DFT results

PBE+D3(BJ) gives In3AlB2P6 (space group Cm) a hole conductivity effective mass (directional harmonic mean) of 0.218 m_e.
WC gives Heusler Co2FeGe (space group Fm-3m) (remark: doubtful) an electronic density of states near the Fermi level (within about 0.2 eV) of 0.851 states/eV per atom and a spin polarisation in the vicinity of the Fermi level of -54.45 %.
DFT-PBE predicts that Pb2HfTiO6 (lead hafnium titanium oxide) (space group I4/m) (uniaxial [100] strain of -1.5%) has a lattice constant c of 8.194 angstrom, a density ρ of 9.258 g/cm3, an average nearest-neighbour interatomic distance of 2.127 angstrom, a shortest bond length from Pb to its first coordination sphere of 2.651 angstrom, a maximum distance from Pb to its first-shell neighbors of 3.102 angstrom and a mean transverse normal strain of 0.440 %.
PBE+D3(BJ) gives InAlS3 (space group Cm) (-2% uniaxial strain along [010]) a frequency of the lowest Γ-point optical mode (negative values denote imaginary frequencies) of 48.60 cm^-1, a mean high-frequency relative permittivity of 6.815 and a static refractive index n(0) averaged over directions of 2.611.
DFT-PBE gives TiTaN (titanium tantalum nitride) (space group Cmmm) a lattice constant a of 7.009 angstrom, a unit-cell parameter b of 7.248 angstrom, a lattice constant c of 3.073 angstrom, a density ρ of 10.33 g/cm3, an average nearest-neighbour interatomic distance of 2.083 angstrom and a shortest bond length from Ta to its first coordination sphere of 2.092 angstrom.
PW91 predicts that intermetallic MgCuSn (space group F-43m) has a formation energy from the elements of -0.20 eV atom⁻¹.
DFT-PBEsol gives an atomically thin sheet of ZrVS4 (zirconium vanadium sulfide) an electronic density of states near the Fermi level (within about 0.2 eV) of 0.559 states/eV per atom, a spin polarisation in the vicinity of the Fermi level of 91.17 % and a largest atomic spin magnetic moment of 0.967 μB.
PBE0@PBE gives cadmium chloride (space group P-4m2) a calculated lowest direct bandgap of 5.060 eV. In experiments on CdCl2 (R-3m), the band gap is 6.4 eV (single crystal, near-normal-incidence reflectance).
DFT (LDA) predicts that Cd4P2Se (space group P-6m2) has a volume per atom of 26.5 Å³ per atom.
DFT-PBEsol gives Mg2OsH6 (space group Fm-3m) (+3% biaxial strain in the (111) plane) a frequency of the lowest Γ-point optical mode (negative values denote imaginary frequencies) of 139.2 cm^-1, a mean high-frequency relative permittivity of 5.173, a static refractive index n(0) averaged over directions of 2.275 and a double refraction (ne − no) of -0.015.
rev-vdW-DF2 gives 2H-tungsten disulfide (space group P63/mmc) a calculated electronic band gap of 0.97 eV. In the lab, WS2 (P63/mmc) shows a band gap of 1.35 eV (2H).
DFT (LDA) predicts that alpha-silicon nitride has an effective mass of electrons of 0.69 m_e. In experiments on Si3N4 (amorphous), the electron mass is 0.5 m_e (film, approximate value).